Computed values

Ga2SeS (P63mc), start: r²SCAN by G0W0@r2SCAN -> least direct gap by G0W0 from r2SCAN 2.59 eV, excess of the least direct gap over the band gap by G0W0 from r2SCAN 0.04 eV
monoclinic Sr3Mg4ON4 (P2/m) by DFT (r2SCAN) -> net moment 0.00 μB per atom
triclinic BiMn3(IO3)(SeO3)7 (P1) by DFT (r2SCAN) -> volume 15.5 Å³ per atom
cubic Sr2BiI (Fd-3m) by r2SCAN+rVV10 -> calculated least direct gap 1.17 eV
triclinic NiAlO(AsO4) (P-1) by r2SCAN+U -> volume 10.3 Å³ per atom
hexagonal TaPd3 (P6_3/mmc) by DFT (LDA) -> volume 14.6 Å³ per atom [experiment: TaPd3 (I4/mmm): volume 15.01 Å³/atom (diffraction)]
trigonal Pd2Ti4N3 (P-3m1) by DFT (r2SCAN) -> net moment 0.00 μB per atom
monoclinic CsBa6Zr7O21 (P2/m) by DFT (r2SCAN) -> energy of formation -3.46 eV per atom
tetragonal Zr4CoP (P4/mcc) by DFT (r2SCAN) -> net moment 0.00 μB per atom
monoclinic Li2Co5O10 (C2/m) by DFT (r2SCAN) -> volume 9.5 Å³ per atom
orthorhombic Zn(SH)2 (Fdd2) by hybrid DFT (HSE06) -> calculated least direct gap 4.32 eV
Mg31SnTe24S8 (Cmm2) by HSEsol -> calculated band gap with spin-orbit coupling 1.23 eV, density 3.59 g/cm³, energy above competing phases 63 meV/atom
monoclinic SrPt4P6 (C2/c) by DFT (r2SCAN) -> shear modulus 79 GPa, Young's modulus 202 GPa
hexagonal GdBeGe(20-23) slab (P6_3/mmc) by DFT (r2SCAN) -> surface energy 1.49 J/m²
orthorhombic Sr7RuBi2 (Cmc2_1) by r2SCAN+rVV10 -> volume 38.8 Å³ per atom
Cs4NaSnWO3F9 (Pm) by DFT (r2SCAN) -> density 4.96 g/cm³, energy above competing phases 14 meV/atom, cohesive energy 4.52 eV/atom